Calculated properties

Calculations on RuNi3 [Pmmn] with LDA yield a volume of 10.8 Å³ per atom.
Calculations on scandium aluminate [C2/m, #12] (+1.5% biaxial strain parallel to (001)) with PBEsol yield a volume of 11.5 Å³ per atom. In experiments on unstrained ScAlO3 (Pnma), the volume is 9.30 Å³/atom (293 K, diffraction).